First-principles data

Pb2TiZrO6 (No. 123) was studied in GGA-PBE, where its computed band gap equals 1.68 eV.
Ga2InN3 (No. 71) (on the lattice of Sc2InN3) was studied in GGA-PBE, where its computed band gap equals 0.00 eV.
ordered WS1.5Te0.5 (No. 156) was studied in PBE+rVV10L, where its computed band gap equals 0.50 eV.
Within r²SCAN, TaNb5As3P3 (No. 8) is found to have a computed band gap of 0.00 eV.
Within HSEsol, ordered Cd0.5Zn0.5O (No. 156) is found to have a computed band gap of 1.36 eV.
full-Heusler NbFe2Al (Fm-3m) was studied in HSEsol (remark: doubtful: the step to a band edge, which was taken from another method's bands, may not hold here), where its computed band gap equals 1.67 eV.
B3N2Sb (No. 44) (on the lattice of B3N2As) was studied in revPBE, where its computed band gap equals 0.00 eV.
Cu2FeGeS4 (No. 42) was studied in GGA-PBE, where its computed band gap equals 0.17 eV.
Fe6GaSn (No. 123) (at 15 GPa) was studied in GGA-PBE, where its computed band gap equals 0.00 eV.
In the lab, CdTiO3 (Pnma) shows a band gap of 2.8 eV (powder, diffuse reflectance). CdTiO3 (No. 161) was studied in GGA-PBEsol, where its computed band gap equals 2.47 eV.
Experiment gives WTe2 (1T') a band gap of 0.06 eV (monolayer, film, epitaxial, approximate, spin-orbit gap, STS and ARPES). 2H-WTe2 was studied in LDA, where its computed band gap equals 0.66 eV.
InAlPAs (No. 25) (+0.5% uniaxial strain along [001]) was studied in HSE06@PBE, where its computed band gap equals 1.77 eV.
Within GGA-PBEsol, diamond-cubic Ge (at 1.5 GPa) (remark: doubtful: the gap is so narrow that the bands may be crossed or inverted) is found to have a computed band gap of 0.02 eV.
HfNb3S8 (No. 12) was studied in PBE+D3(BJ), where its computed band gap equals 0.00 eV.
CaCdI4 (No. 12) was studied in r²SCAN, where its computed band gap equals 2.74 eV.
MoAsF (R3m) (+2.25% uniaxial strain along [1-100]) was studied in HSE, where its computed band gap equals 1.80 eV.
CrPF (No. 187) (on the lattice of WPF) was studied in rev-vdW-DF2, where its computed band gap equals 0.00 eV.
ordered MoTe1.75S0.25 (No. 8) was studied in HSE06@PBE, where its computed band gap equals 0.96 eV.
When unstrained LiNbO3 (R3c) is measured, the optical gap is 3.81 eV (powder, direct allowed Tauc fit, UV-Visible Tauc plot). paraelectric LiNbO3 (-1.5% biaxial strain in the (11-20) plane) was studied in PBE0@PBE, where its computed band gap equals 5.21 eV.
ordered Zr0.5Hf0.5O2 (No. 115) was studied in GGA-PBE, where its computed band gap equals 4.29 eV.
Within GGA-PBEsol, Cu2ZnTiS4 (No. 121) is found to have a computed band gap of 0.60 eV.
As measured, Si3N4 (γ, spinel, Fd-3m) has a band gap of 5.05 eV (direct). β-Si3N4 (started as P63) was studied in PBE0@PBE, where its computed band gap equals 6.49 eV.
zinc-blende GaBi (F-43m) was studied in PBE+D3(BJ), where its computed band gap equals 0.00 eV.
InBAl2As4 (Pm) (-1.6% uniaxial strain along [100]) was studied in rev-vdW-DF2, where its computed band gap equals 0.52 eV.